Simulation summary

CdZn3S4 (space group R3m), at 3 GPa
functional: r2SCAN meta-GGA
remark: without LO-TO splitting
maximum zone-center phonon frequency (no LO-TO splitting): 362 cm-1

ZrPtPdMg (space group F-43m)
functional: DFT (PBEsol)
remark: without LO-TO splitting
maximum zone-center phonon frequency (no LO-TO splitting): 271 cm-1

GeAsSe (space group Pnna), (001) plane strained biaxially by +1.5%
functional: r2SCAN+D3(BJ)
remark: without LO-TO splitting
maximum zone-center phonon frequency (no LO-TO splitting): 317 cm-1

SrNiSn2Si (space group I4mm)
functional: r2SCAN meta-GGA
remark: without LO-TO splitting
maximum zone-center phonon frequency (no LO-TO splitting): 336 cm-1

beta-V2O5 (space group P21/m), +2.4% biaxial (001) strain at constant perpendicular cell length
functional: HSE06+D3(BJ)
remark: without LO-TO splitting
maximum zone-center phonon frequency (no LO-TO splitting): 1152 cm-1
observed: unstrained V2O5 (P21/m): highest zone-centre phonon 1017 cm⁻¹ (powder, Raman spectroscopy)

LiAg2Si (space group Fm-3m)
functional: HSE06 hybrid DFT
remark: without LO-TO splitting
maximum zone-center phonon frequency (no LO-TO splitting): 337 cm-1

HfMoSi2C4 (space group P3m1)
functional: SevenNet-0 (machine-learned potential)
remark: without LO-TO splitting
maximum zone-center phonon frequency (no LO-TO splitting): 786 cm-1

Ga4CO4 (space group I-4)
functional: r2SCAN meta-GGA
remark: without LO-TO splitting
maximum zone-center phonon frequency (no LO-TO splitting): 777 cm-1

VNb2W3 (space group P4/mmm)
functional: PET-MAD-S 1.6 (machine-learned potential)
remark: without LO-TO splitting
maximum zone-center phonon frequency (no LO-TO splitting): 280 cm-1

Mg2HgZn2Te5 (space group R3m), +2.25% [0001]/[11-20] shear strain
functional: PET-OMAD-S (machine-learned potential)
remark: without LO-TO splitting
maximum zone-center phonon frequency (no LO-TO splitting): 276 cm-1

HfAu (space group P4/nmm), on the lattice of TaAu
functional: HSE06 hybrid DFT
remark: without LO-TO splitting
maximum zone-center phonon frequency (no LO-TO splitting): 179 cm-1

Ba2SnOS3 (space group Immm)
functional: DFT (PBEsol)
remark: without LO-TO splitting
maximum zone-center phonon frequency (no LO-TO splitting): 499 cm-1

InNbO4 (space group P2/c)
functional: r2SCAN meta-GGA
remark: without LO-TO splitting
maximum zone-center phonon frequency (no LO-TO splitting): 807 cm-1
observed: highest zone-centre phonon 817 cm⁻¹ (powder, Raman spectroscopy)

Al2PAs (space group P3m1), +2.4% biaxial (0001) strain at constant perpendicular cell length
functional: DFT (PBEsol)
remark: without LO-TO splitting
maximum zone-center phonon frequency (no LO-TO splitting): 395 cm-1

TiAl3-type TaPd3, +3% biaxial (001) strain at constant perpendicular cell length
functional: r2SCAN meta-GGA
remark: without LO-TO splitting
maximum zone-center phonon frequency (no LO-TO splitting): 182 cm-1

La2NiP2 (space group I4/mmm)
functional: HSE06 hybrid DFT
remark: without LO-TO splitting
maximum zone-center phonon frequency (no LO-TO splitting): 394 cm-1